At the PET-OMAD-S (machine-learned potential) level, Zr₂Fe in I4/mcm shows a volume of 17.9 Å³ per atom. As measured, Zr2Fe (I4/mcm) has a volume of 19.01 Å³/atom (diffraction). According to PBEsol, Ga₄NAs₃ in P-43m has a volume of 19.4 Å³ per atom. At the PBEsol level, Heusler ZrNi2Ga in Fm-3m shows a volume of 13.7 Å³ per atom. When ZrNi2Ga (Fm-3m) is measured, the volume is 14.21 Å³/atom (diffraction). According to optB88-vdW, TiNi2Al in Fm-3m has a volume of 12.7 Å³ per atom. At the PBEsol level, Ti₂HfCN₂ in I4/mmm shows a volume of 10.4 Å³ per atom. According to PBEsol, zinc-blende CdS (at 2 GPa) has a volume of 24.0 Å³ per atom. Measurements on CdS (F-43m) at ambient pressure find a volume of 24.81 Å³/atom (diffraction). According to SevenNet-0 (machine-learned potential), Ta₂RhCu in I4/mmm has a volume of 15.6 Å³ per atom. According to PET-MAD-S 1.6 (machine-learned potential), Mg₂Si in Fm-3m (+0.8% uniaxial strain along [111]) has a volume of 21.2 Å³ per atom. Experimentally, unstrained Mg2Si (Fm-3m) has a volume of 21.22 Å³/atom (diffraction). According to optB88-vdW, rock-salt ZrN (at 8 GPa) has a volume of 11.8 Å³ per atom. In the lab, ZrN (Fm-3m) at ambient pressure shows a volume of 11.99 Å³/atom (diffraction). According to AM05+SOC, CdTe (-1.5% biaxial strain in the (110) plane) has a volume of 34.2 Å³ per atom. Measurements on unstrained CdTe (F-43m) find a volume of 34.01 Å³/atom (diffraction). According to PBEsol+D3(BJ), antifluorite Na₂Te has a volume of 29.8 Å³ per atom. As measured, it has a volume of 32.60 Å³/atom (diffraction). According to LDA, ScNi₂Si₂ in I4/mmm has a volume of 13.2 Å³ per atom. At the SevenNet-0 (machine-learned potential) level, ScInGaN₃ in P3m1 shows a volume of 11.5 Å³ per atom. According to PBE, vacancy-ordered double perovskite Cs₂TiCl₆ (+0.8% biaxial strain in the (001) plane) has a volume of 33.7 Å³ per atom. As measured, unstrained Cs2TiCl6 (Fm-3m) has a volume of 29.64 Å³/atom (diffraction). According to r2SCAN, LaMgBN in P4/nmm has a volume of 15.8 Å³ per atom. According to vdW-DF-C09, 2H-Ag has a volume of 16.9 Å³ per atom. Experiment gives it a volume of 17.81 Å³/atom (diffraction). According to GFN1-xTB (tight binding), graphite (C) in P63/mmc (-1.2% biaxial strain in the (0001) plane) has a volume of 8.4 Å³ per atom. Experimentally, unstrained C (P63/mmc) has a volume of 8.82 Å³/atom (diffraction). According to rev-vdW-DF2, AlCu in P4/nmm has a volume of 13.6 Å³ per atom. Experiment gives AlCu (C2/m) a volume of 14.03 Å³/atom (diffraction). At the PBEsol level, L10 PdAu shows a volume of 15.7 Å³ per atom. At the PBEsol level, CdPb in P4/mmm shows a volume of 26.0 Å³ per atom. At the PET-OMAD-S (machine-learned potential) level, fluorite-type SrF₂ (+0.75% biaxial strain in the (110) plane) shows a volume of 16.0 Å³ per atom. Experiment gives unstrained SrF2 (Fm-3m) a volume of 16.26 Å³/atom (diffraction). At the Stillinger-Weber (force field) level, Cd₂SSe in P-4m2 (+1% uniaxial strain along [001]) shows a volume of 26.3 Å³ per atom. According to r2SCAN, SiGe in Imm2 has a volume of 22.5 Å³ per atom. At the PET-MAD-S 1.6 (machine-learned potential) level, AlSb (+3% biaxial strain in the (110) plane) shows a volume of 30.8 Å³ per atom. In the lab, unstrained AlSb (F-43m) shows a volume of 28.86 Å³/atom (diffraction). According to PBE, rock-salt NaF in Fm-3m has a volume of 13.1 Å³ per atom. Experimentally, it has a volume of 12.49 Å³/atom (341 K, diffraction). According to r2SCAN, delta-WN in P-6m2 has a volume of 10.2 Å³ per atom. In the lab, it shows a volume of 10.23 Å³/atom (diffraction). At the r2SCAN level, CrB-type NiB shows a volume of 7.9 Å³ per atom. In experiments on it, the volume is 8.02 Å³/atom (diffraction). At the r2SCAN level, TiMo2Pt in P42/mmc shows a volume of 15.6 Å³ per atom. At the optB88-vdW level, HfSiC2 in R3m (+1% uniaxial strain along [0001]) shows a volume of 13.2 Å³ per atom. At the PBEsol level, NiSi2 in Fm-3m (-2.25% uniaxial strain along [001]) shows a volume of 13.0 Å³ per atom. Experimentally, unstrained NiSi2 (Fm-3m) has a volume of 13.17 Å³/atom (diffraction). According to SCAN, O3-NaRhO₂ in R-3m has a volume of 10.7 Å³ per atom. In experiments on it, the volume is 10.75 Å³/atom (diffraction). At the LDA level, zircon-type LuVO₄ (at 3 GPa) shows a volume of 12.0 Å³ per atom. Experiment gives LuVO4 (I41/amd) at ambient pressure a volume of 12.80 Å³/atom (298 K, diffraction).